First-principles data

Compound  Space group  Case  observed  Method  Remark  Result
ordered Rb₀.₅K₀.₅MgF₃  P4/mmm, #123  ε_biax = -1.6% in the (001) plane  -  PBEsol  -  out-of-plane strain normal to (001) 1.082 %
C15 Al₂Ca  -  -  density = 2.405 g/cm³ (X-ray density), a = 8.04 Å (C15 (Cu2Mg type), diffraction)  r2SCAN  -  crystallographic density D_x 2.458 g/cm^3; ⟨d_NN⟩ 2.984 Å; unit-cell parameter a 7.980 Å; average of the 16 shortest interatomic distances from the Ca site 3.345 Å
TiO2  P3121  +1.6% uniaxial strain along [1-100]  -  Buckingham (force field)  doubtful  E_strain 0.507 meV per atom; stress along the uniaxial loading direction (positive for tension) 0.486 GPa
Sn₆Mn₆Mg  P6/mmm, #191  -  -  PBEsol  -  cell volume per atom 16.8 Å3/atom
InCu₂LaBa₂O₇  Pmm2, #25  -  -  MACE-MPA-0 (machine-learned potential)  -  cell volume per atom 15.4 Å3/atom
TaV2N3  I4/mmm  -  -  PBEsol  -  electronic density of states near the Fermi level (within about 0.2 eV) 0.719 states/eV per atom
PbSnS2  R-3m  -  -  PET-OMAD-S (machine-learned potential)  -  cell volume per atom 24.6 Å3/atom
δ-TiH2  Fm-3m  -2.4% uniaxial strain along [111]  unstrained TiH2 (Fm-3m): volume = 7.42 Å³/atom (diffraction)  LDA  -  cell volume per atom 6.8 Å3/atom
SnSi7  P-43m  -0.5% biaxial strain in the (001) plane  -  GFN1-xTB (tight binding)  -  E_strain 0.424 meV per atom; mean biaxial stress (tension positive) -0.602 GPa
TaBaO₃  Pm3̄m, #221  -  -  SevenNet-l3i5 (machine-learned potential)  -  G_H 77.75 GPa; E_VRH 204.3 GPa; elastic stiffness coefficient c11 338.5 GPa; elastic stiffness coefficient c12 105.2 GPa; elastic stiffness coefficient c44 58.94 GPa; Hill-averaged Poisson ratio 0.314
SrBaNF  R3m, #160  -  -  PBE+SOC  -  calculated E_gap 1.69 eV
Mg2CdCaS4  Cm  -  -  SCAN  -  conduction-band effective mass 0.28 m₀
LaOCl (lanthanum oxychloride)  P4/nmm, #129  -  -  HSE06  -  calculated E_gap 5.59 eV
ordered PbSn₀.₅Ge₀.₅  P4̄m2, #115  -  -  PBEsol  -  elastic stiffness coefficient c13 30.88 GPa; elastic stiffness coefficient c33 51.77 GPa; elastic stiffness coefficient c44 21.39 GPa; Hill-averaged Poisson ratio 0.315; longitudinal acoustic velocity (polycrystalline average) 2.862 km/s; v_t (polycrystal) 1.488 km/s
HfNiGe  F-43m  -  -  PBEsol  -  cell volume per atom 16.1 Å3/atom
AlGaP2  P3m1  -  -  RPBE  -  cell volume per atom 21.4 Å3/atom
ordered Ge₁.₅Sn₁.₅N₄  Pm, #6  -  -  PET-MAD-S 1.6 (machine-learned potential)  -  enthalpy of formation 0.06 eV per atom
Si₅C₃Ge₂  R3m, #160  ε_biax = -1% in the (0001) plane  -  GFN1-xTB (tight binding)  -  electronic density of states near the Fermi level (within about 0.2 eV) 0.203 states/eV per atom
FeSn₂ (iron distannide)  Fmmm, #69  -2% axial strain in the [001] direction  -  PBEsol  -  unit-cell parameter a 5.274 Å; cell length b 9.126 Å; c lattice constant 8.932 Å; crystallographic density D_x 9.062 g/cm^3; ⟨d_NN⟩ 2.699 Å; shortest Fe–X distance (X in the first shell) 2.637 Å
KBSi₂O₆  P2₁2₁2₁, #19  -  volume = 12.23 Å³/atom (diffraction)  PBEsol  -  cell volume per atom 12.3 Å3/atom
PtNi  P6̄m2, #187  +2.4% axial strain in the [0001] direction  unstrained Ni0.5Pt0.5 (alloy, Fm-3m): ordered moment = 0.28 μB (for Ni, magnetic diffuse neutron scattering)  r2SCAN  -  electronic density of states near the Fermi level (within about 0.2 eV) 1.253 states/eV per atom; Fermi-surface average of v_F 2.999 10⁵ m/s; spin polarisation near the Fermi level -70.88 %; highest spin moment of any atom 0.915 μB; stress along the uniaxial loading direction (positive for tension) 6.395 GPa
GeBi₂Sb₂Se₇  P3̄m1, #164  -  -  rev-vdW-DF2  -  enthalpy of formation -0.32 eV per atom
ordered CdSe₀.₅Te₀.₅  R3̄m, #166  -  -  MACE-MPA-0 (machine-learned potential)  -  cell volume per atom 26.3 Å3/atom
ordered Ba₀.₅Sr₀.₅TiO₃  Pm, #6  -  -  PBE  -  unit-cell parameter a 4.034 Å; cell length b 3.962 Å; c lattice constant 8.058 Å; crystallographic density D_x 5.372 g/cm^3; ⟨d_NN⟩ 2.063 Å; conventional unit cell angle β 90.35 degrees